Within DFT-PBE, ordered Ge$_{0.2}$Si$_{0.8}$C [R3m] is found to have a volume of 10.8 Å³ per atom.
Within SevenNet-l3i5+D3(BJ) (machine-learned potential), anatase titania [I4$_{1}$/amd] (at 3 GPa) is found to have a volume of 11.3 Å³ per atom. In the lab, TiO2 (I41/amd) at ambient pressure shows a volume of 11.35 Å³/atom (298 K, diffraction).
Tb6PdNi12Cd4 [Im-3m] was studied in DFT-PBE, where its volume equals 17.1 Å³ per atom.
Within WC, Sc$_{2}$HfO$_{5}$ [Cmc2$_{1}$] (-3.6% uniaxial strain along [100]) is found to have a volume of 13.1 Å³ per atom.
WMo3N4 [Pmm2] was studied in DFT-PBEsol, where its volume equals 10.0 Å³ per atom.
indium(III) fluoride (InF$_{3}$) [R$\bar{3}$c] (started as R32) was studied in vdW-DF-C09, where its volume equals 14.1 Å³ per atom. When InF3 (R-3c) is measured, the volume is 15.19 Å³/atom (diffraction).
Within DFT-PBEsol, ordered Ga$_{0.5}$Al$_{0.5}$BN$_{2}$ [P3m1] (-3% biaxial strain in the (0001) plane) is found to have a volume of 7.9 Å³ per atom.
Within DFT-PBEsol, gallium(III) antimonide (GaSb) (-1.6% uniaxial strain along [001]) is found to have a volume of 28.4 Å³ per atom.
TiSiO4 [Cmmm] was studied in PBEsol+U, where its volume equals 9.2 Å³ per atom.
magnesium tin nitride (MgSnN$_{2}$) [R3m] (at 7.5 GPa) was studied in SCAN, where its volume equals 13.3 Å³ per atom.
Sc$_{3}$Co$_{2}$Ge$_{3}$ [Cmcm] (-2% biaxial strain in the (001) plane) was studied in DFT-PBEsol, where its volume equals 15.6 Å³ per atom. Measurements on unstrained Sc3Co2Ge3 (Cmcm) find a volume of 16.76 Å³/atom (diffraction).
Within CHGNet 0.3.0 (machine-learned potential), Li$_{2}$FeCoP$_{2}$ [P$\bar{4}$m2] (-1% biaxial strain in the (001) plane) is found to have a volume of 12.8 Å³ per atom.